{"compound": "ordered TiNiGe₀.₂₅Si₀.₇₅", "space_group": "No. 6", "method": "r2SCAN meta-GGA", "cell volume per atom [Å^3/atom]": 13.2}
{"compound": "Sc2InGaAl2N6", "space_group": "C2", "system": "C2 order with 57% unlike pairs", "method": "PET-OMat-S (machine-learned potential)", "cell volume per atom [Å^3/atom]": 10.5}
{"compound": "CoNiB", "space_group": "Ima2", "method": "PET-OMat-S (machine-learned potential)", "cell volume per atom [Å^3/atom]": 8.7}
{"compound": "YPb₂Mn₃O₈ (yttrium lead manganese oxide)", "space_group": "No. 123", "method": "PBE+U", "cell volume per atom [Å^3/atom]": 12.9}
{"compound": "TaTiRu₂Rh₂Co₂", "space_group": "No. 47", "system": "biaxial ε∥ = -2.4%, (001) plane", "method": "PET-OMAD-S (machine-learned potential)", "cell volume per atom [Å^3/atom]": 12.8}
{"compound": "ordered Ta₀.₅Nb₀.₅C", "space_group": "No. 59", "method": "r2SCAN meta-GGA", "cell volume per atom [Å^3/atom]": 11.2}
{"compound": "WMoS4", "space_group": "Pm", "system": "+1.2% biaxial strain in the (001) plane", "method": "PBE+D3(BJ)", "cell volume per atom [Å^3/atom]": 17.8}
{"compound": "Ni-Cu-Al compound Ni₃CuAl₄", "space_group": "No. 123", "system": "uniaxial [001] strain of -1.5%", "method": "EAM (force field)", "cell volume per atom [Å^3/atom]": 13.4}
{"compound": "anti-NiAs-type niobium mononitride", "system": "biaxial ε∥ = -0.5%, (0001) plane", "experiment": "unstrained NbN (P63/mmc): volume = 10.55 Å³/atom (diffraction)", "method": "GGA-PBEsol", "cell volume per atom [Å^3/atom]": 10.3}
{"compound": "Hg₂P₃Cl", "space_group": "No. 15", "system": "uniaxial [100] strain of +1.6%", "method": "PET-OMAD-S (machine-learned potential)", "cell volume per atom [Å^3/atom]": 21.6}
{"compound": "ordered Cd₀.₇₅Hg₀.₂₅Te", "space_group": "No. 215", "method": "PET-OMat-S+D3(BJ) (machine-learned potential)", "cell volume per atom [Å^3/atom]": 34.9}
{"compound": "germanium monosulfide (GeS)", "space_group": "No. 160", "experiment": "GeS (Pnma): volume = 20.54 Å³/atom (diffraction)", "method": "r2SCAN meta-GGA", "remark": "doubtful: it relaxed to a cell whose proportions differ from the given one's by over 8%", "cell volume per atom [Å^3/atom]": 21.3}